First-principles data

According to r²SCAN, the (111) surface of delta-TiH2 in Fm-3m (7.7 Å film) has a surface formation energy of 1.35 J/m². According to PBE+D3(BJ), orthorhombic WTe2 has a volume of 24.6 Å³ per atom. According to PET-OMAD-S (machine-learned potential), B4SbAs3 in P-43m has a volume of 14.6 Å³ per atom. According to PBE, a (111)-oriented surface of cubic diamond (C) (8.2 Å film, hydrogen-capped) (remark: doubtful) has a calculated Eg (direct) of 4.383 eV. Experiment gives bulk C (diamond, Fd-3m) a smallest direct gap of 7.02 eV (single crystal, 295 K, type IIb, optical). At the SevenNet-l3i5 (machine-learned potential) level, a neutral S vacancy (site 3 of 3) in Zn5S3SeTe in No. 8 (30-atom cell, from the pure elements) shows a defect formation enthalpy ΔHf of 3.21 eV. According to PBE+D3(BJ), InBiPCl in No. 160 has a lattice constant a of 4.068 Å, a c lattice constant of 22.36 Å, a crystal density of 6.067 g/cm3, a nearest-neighbor distance averaged over all atoms of 2.866 Å and an average interlayer spacing of 7.452 Å. At the PBE+D3 level, ordered Hg0.5Zn0.5Te(11-20) in No. 160 (8.9 Å film) shows a valence band maximum below the vacuum level of 5.04 eV. At the PBE0@PBE level, AlN(110) in No. 216 (6.2 Å film) shows an electron affinity of 2.64 eV. In the lab, AlN (P63mc) shows an electron affinity of 1.9 eV. According to LDA, the (11-20) surface of Ga3PAsSb in P3m1 (6.2 Å film) (remark: doubtful: it includes the strain energy of another functional's geometry) has a surface formation energy of 0.76 J/m². According to PBEsol, Cs2NaCl3 in P-3m1 has a lattice constant a of 4.499 Å and a c lattice constant of 11.50 Å. According to PBEsol, ordered Sn1.5Si3.5C in No. 8 has a N(E) within ~0.4 eV of EF of 0.245 states/eV per atom. According to r²SCAN, Cd at the Tl position in AgTlTe in No. 62 (25% Cd) has a lattice constant a of 9.099 Å, a lattice constant b of 4.771 Å, a c lattice constant of 7.795 Å, an average distance from the dopant site to its 14 nearest neighbors of 3.554 Å and a volume change per atom of -1.057 %. At the r²SCAN level, a neutral P-on-Mn antisite in MnP in No. 62 (32-atom cell, P-rich) (remark: doubtful: it includes the strain energy of another functional's geometry) shows a defect formation enthalpy ΔHf of 3.17 eV. At the revPBE level, the (001) surface of Cd2P3I in C2/c (3.7 Å film) shows an electron affinity of 3.37 eV. At the RPBE level, BaSrTi2O6 in No. 225 shows a volume of 13.0 Å³ per atom. According to PBE, CoNiAl2(110) in No. 123 (8.2 Å film) has a N(E) within ~0.2 eV of EF of 0.485 states/eV per atom, a spin polarization ratio near the Fermi energy of 11.42 % and a largest atomic spin magnetic moment of 0.374 μB. At the PW91 level, the (001) surface of rock-salt HfN in Fm-3m (11.2 Å film) shows a N(E) within ~0.2 eV of EF of 0.316 states/eV per atom. At the HSEsol level, a two-dimensional structure of Sb2SeTe2 in No. 160 (1 layer) shows a calculated Eg (direct) of 1.155 eV. Experimentally, bulk Sb2SeTe2 (alloy, R-3m) has a band gap of 0.38 eV (4.2 K, infrared transmission). According to PBE, ordered BaSi1.5Ge0.5 in No. 44 has a N(E) within ~0.2 eV of EF of 0.303 states/eV per atom. According to MACE-MPA-0 (machine-learned potential), neutral H in an interstitial position in B2 IrAl (32-atom cell, Al-rich) has a defect formation enthalpy ΔHf of 1.16 eV. At the PBEsol level, P at the N position (site 2 of 2) in Hf5C2N3 in No. 12 (1 in 9) shows a substitution energy E_sub of 3.05 eV. According to WC, Cd3ZnSSe3(010) in No. 8 (4.2 Å film) has a calculated Eg (direct) of 2.633 eV. At the PBE level, neutral Cu in an interstitial position in MoSiC2 in No. 186 (32-atom cell) shows a N(E) within ~0.4 eV of EF of 0.428 states/eV per atom. At the PBEsol level, the (111) surface of L12 MnNi3 in Pm-3m (6.1 Å film) shows a surface formation energy of 2.46 J/m². According to PBEsol, C at the P position (next to 2 Al and 2 Ga) in Ga3Al3N4P2 in No. 8 (25% C) has a lattice constant a of 12.44 Å, a lattice constant b of 3.237 Å, a c lattice constant of 7.968 Å, an average distance from the dopant site to its 4 nearest neighbors of 1.962 Å and a volume change per atom of -4.979 %. At the PET-OMat-S (machine-learned potential) level, Hf4Zr2Ni3Pt3Ge6 in No. 25 shows an arithmetic mean of the Voigt and Reuss shear moduli of 67.41 GPa, an E_Hill of 174.0 GPa, a highest Gamma-point phonon wavenumber of the calculated cell of 248.3 1/cm and a ΔH_mix relative to Zr2NiPtGe2 (P-4m2) and Hf2NiPtGe2 (P-4m2) of -0.634 meV/atom. At the SevenNet-l3i5 (machine-learned potential) level, Sn at the Ge position in MnP-type PtGe (1 in 16) shows a substitution energy E_sub of 0.10 eV. According to LDA, HfZrTiN3 in No. 156 has a N(E) within ~0.4 eV of EF of 0.348 states/eV per atom. At the PBEsol level, the (110) surface of HfTiGe2Si2 in F222 (6.5 Å film) shows a surface formation energy of 1.81 J/m². According to WC, the (0001) surface of ScCd3 in P63/mmc (4.8 Å film) has a work function φ of 4.05 eV. According to LDA, BeSnAs2(11-20) in No. 160 (3.9 Å film) has an electron affinity of 4.63 eV. At the PBE level, CuO in No. 186 shows a N(E) within ~0.4 eV of EF of 1.120 states/eV per atom.